Computed values

* Ba2SrW2O9 (R-3m): SCAN0 calculated band gap 5.1 eV
* FrRb2Ag3As2 (R-3m), same cell size and shape as FrRb2Ag3Sb2: r2SCAN calculated band gap 1.4 eV
* ordered InAs0.8Sb0.2 (R3m), under 1 GPa: PBEsol calculated band gap 0.0 eV
* Cd3Hg2S5 (R3m), -3% uniaxial strain along [0001], other dimensions held: CAM-B3LYP calculated band gap 3.7 eV
* Cd7S4Te3 (R3m): LDA calculated band gap 0.0 eV
* MgCu2Ga (P4/mmm): HSE06 calculated band gap 0.0 eV
* MnTiF6 (Fm-3m), +1% uniaxial strain along [111]: DD-RSH-CAM calculated band gap 8.4 eV
* AgAlSnSe4 (I-4): r2SCAN calculated band gap 1.6 eV [experimental value: AgAlSnSe4 (tetragonal): band gap 1.85 eV]
* Hf2LiGa (Fm-3m), same cell size and shape as Hf2CuGa: HSE06 calculated band gap 0.0 eV
* NbVRu (I4mm): PBEsol calculated band gap 0.0 eV
* Na6OSe2 (P-3m1): HSE06 calculated band gap 2.5 eV
* Mg2GeO4 (Fd-3m), +2% biaxial strain in the (001) plane: GLLB-SC calculated band gap 6.0 eV [experimental value: Mg2GeO4 (spinel, Fd-3m): optical gap 5.1 eV (film, spectroscopic ellipsometry)]
* Ni2Cu2Al (I4/mmm), +1% (001) biaxial strain: r2SCAN+rVV10 calculated band gap 0.0 eV
* V2Nb5 (R-3m): HSE06 calculated band gap 0.0 eV
* MoCo2 (Fd-3m): PBEsol+DMFT calculated band gap 0.0 eV
* IrPdCuGa (F-43m): HSE12s calculated band gap 0.0 eV
* LuCu4In (F-43m), +3.6% biaxial strain in the (001) plane, other dimensions held: r2SCAN calculated band gap 0.0 eV
* Hf2SiP3 (P-4m2): TM calculated band gap 0.0 eV
* Cu2CdPbS2Te2 (Fmm2), under 2 GPa: HSE12s calculated band gap 0.0 eV
* Mg2NiZn (Fm-3m): HSE06 calculated band gap 0.0 eV
* SrZnGa (Imm2): HSE06 calculated band gap 0.0 eV
* BaPd3Au2 (P6/mmm): SCAN calculated band gap 0.0 eV
* TiNbAu (P4/nmm), at 8 GPa: HSE06 calculated band gap 0.0 eV
* ordered In0.25Ga0.75P0.75As0.25 (R3m), same cell size and shape as InGa3P3Sb: evGW0@r2SCAN calculated band gap 0.9 eV
* B4AsSb3 (I-42m): r2SCAN calculated band gap 1.0 eV
* MgHfAuZn (F-43m): HSE06 calculated band gap 0.0 eV
* BiSb3S4Te2 (Cm): r2SCAN+rVV10 calculated band gap 0.8 eV
* ordered Ga0.5Al0.5Te0.5S0.5 (P3m1), -0.8% (0001) biaxial strain: GAM calculated band gap 1.2 eV
* Ba3V2O8 (R-3m), ε_[1-100] = +0.75%, uniaxial: HLE17 calculated band gap 3.8 eV [experimental value: unstrained Ba3V2O8 (rhombohedral, R-3m): optical gap 4.0 eV (fundamental absorption boundary, optical absorption)]
* HgAs2 (P-3m1): HSE06 calculated band gap 0.0 eV
* Ga2Te2S3 (C2/m): DD-r2SCANH calculated band gap 1.1 eV
* chalcopyrite MgSiN2 (I-42d), +3% biaxial strain in the (001) plane, other dimensions held: DD-RSH-CAM calculated band gap 5.6 eV [experimental value: unstrained MgSiN2 (wurtzite-type superstructure, orthorhombic, Pna21): band gap 5.6 eV (powder, X-ray absorption and emission spectroscopy)]